crystal  space group  case  theory  remark  result  lab value
tetragonal La3Cu(110)  P4/mmm, #123  5.1 Å film  LDA  -  D(E) averaged from about 0.2 eV below to about 0.2 eV above EF 1.516 states/eV per atom  -
Ta6Co7  R-3m  Ni substituting for Co (6-fold site), 1 in 28  PBEsol  -  D(E) averaged from about 0.4 eV below to about 0.4 eV above EF 1.165 states/eV per atom  -
tetragonal LaZnPO(101)  P4/nmm, #129  3.6 Å film  HSE06  -  surface energy 0.67 J/m²  -
orthorhombic YRhPt  Imma, #74  neutral rhodium vacancy defect (Vac_Rh), 36-atom cell  r2SCAN+SOC  -  D(E) averaged from about 0.4 eV below to about 0.4 eV above EF 0.697 states/eV per atom  -
hexagonal disodium diselenide  P6_3/mmc, #194  -  HISS  -  calculated minimum vertical band gap 1.880 eV  -
orthorhombic MgRh3B  Amm2, #38  neutral native boron interstitial (B_i), 30-atom cell  r2SCAN  -  D(E) averaged from about 0.4 eV below to about 0.4 eV above EF 0.568 states/eV per atom  -
trigonal Ti3AgS6  P-31c, #163  neutral native titanium interstitial (Ti_i), 40-atom cell  PBEsol  -  D(E) averaged from about 0.4 eV below to about 0.4 eV above EF 0.522 states/eV per atom  -
galena (PbS)  Fm-3m  (110) surface, 8.3 Å film  r2SCAN  -  IP 4.75 eV  PbS (Fm-3m): ionisation energy 5 eV (photoemission threshold)
YTaN2O  Pmc21  (110) surface, 12.5 Å film  HSE06  -  calculated band gap 3.52 eV  bulk YTaN2O (alloy, Pnma): band gap 2.1 eV (diffuse reflectance)
monoclinic Cu2SiS3  -  chromium-on-copper substitution (Cr_Cu) (site 1 of 2), 8.33% Cr  PBEsol+DMFT  -  highest long-lived on-site d-electron moment in the paramagnetic (PM) phase 4.668 μB; largest instantaneous d-electron local moment 4.705 μB  -
monoclinic Pt8PdAl2  C2/m, #12  -  PBEsol  -  lowest ω_opt(Γ) (< 0 if imaginary) 71.89 cm-1  -
trigonal Mg2Zn6S7Se  P3m1, #156  chlorine-on-sulfur substitution (Cl_S) (site 4 of 7), 1 in 21  PBEsol  -  substitution energy 1.61 eV  -
rhombohedral Ba2AuO2Cl  R-3m, #166  bromine-on-chlorine substitution (Br_Cl), 1 in 7  r2SCAN+D3(BJ)-ATM  -  substitution energy 0.38 eV  -
rhombohedral CoCuAl3(11-20)  R3m, #160  5.5 Å film  HSE06  doubtful  work function Φ 4.19 eV  -
trigonal W2Si  P-31m, #162  -  r2SCAN  -  formation energy per atom 0.58 eV/atom  -
trigonal Hf2Ti3N4  P-3m1, #164  carbon-on-nitrogen substitution (C_N) (site 2 of 2), 1 in 16  r2SCAN  -  substitution energy 1.39 eV  -
monoclinic Hf3Rh2CuGaAl2  Cm, #8  -  GAM  doubtful: the average over energy may be far from the value at the Fermi level itself, and can even change the other way  D(E) averaged from about 0.4 eV below to about 0.4 eV above EF 0.424 states/eV per atom  -
monoclinic MgZnSSe  Cm, #8  lithium-on-zinc substitution (Li_Zn) (next to 1 S and 3 Se), 1 in 8  AM05  doubtful: it includes the strain energy of another functional's geometry  substitution energy 0.52 eV  -
trigonal Mg6RhIn2  P31m, #157  neutral rhodium on the indium site (Rh_In), 54-atom cell  r2SCAN  -  D(E) averaged from about 0.4 eV below to about 0.4 eV above EF 0.364 states/eV per atom  -
LaIr3Ni2  P6/mmm  Co substituting for Ni, 1 in 12  r2SCAN  -  lattice parameter a 5.286 Å; cell parameter along the c axis 4.025 Å; mean dopant-site bond length (CN = 6) 2.521 Å; relative change in volume per atom 0.190 %  -
cubic LiTaIrAl  F-43m, #216  neutral tantalum on the lithium site (Ta_Li), 32-atom cell  LDA  doubtful  M_tot per cell 0.027 μB  -
rhombohedral Rb4BeP2  R-3m, #166  -  PET-MAD-S 1.6 (machine-learned potential)  without LO-TO splitting  top zone-centre optical mode 850 cm-1  -
orthorhombic Au14CuGe  Amm2, #38  neutral germanium on the gold site (Ge_Au) (site 4 of 7), 32-atom cell, from the pure elements  LDA  doubtful: it includes the strain energy of another functional's geometry  ΔEf 0.12 eV  -
hexagonal Pt2Pd7  P-62m, #189  -  mTASK  -  D(E) averaged from about 0.2 eV below to about 0.2 eV above EF 1.858 states/eV per atom  -